Simulation summary

| compound | symmetry | system | functional | calculated smallest direct gap [eV] | expt. |
|---|---|---|---|---|---|
| LaLuGa2O6 | P4/mmm | - | HSE06@PBE | 5.005 | - |
| In6P3As2Sb | P3m1 | -1.5% biaxial strain in the (0001) plane | PBE0 | 0.457 | - |
| rhombohedral LaGaO3 | R-3c | +1.5% biaxial strain in the (0001) plane, other dimensions held | DFT (PBEsol) | 3.424 | unstrained LaGaO3 (orthorhombic perovskite, Pnma): band gap 4.4 eV |
| WMoS4 | Pm | -1% biaxial strain in the (001) plane | HSE06@PBE | 2.035 | unstrained WMoS4 (alloy, P63/mmc): smallest direct gap 1.85 eV (photoluminescence) |
| ordered HgS0.8Se0.2 | R3m | - | r2SCAN0 | 0.820 | - |
| fluorite-type MgF2 | - | - | GW (G0W0@PBE) | 11.00 | MgF2 (P42/mnm): band gap 12.0 eV |
| Sr3HfZr2O9 | P4/mmm | ε_[001] = +2%, uniaxial | HSE06@PBE | 5.578 | - |
| thortveitite (Sc2Si2O7) | - | under biaxial strain of +3% in the (001) plane | GW (G0W0@PBE) | 7.092 | - |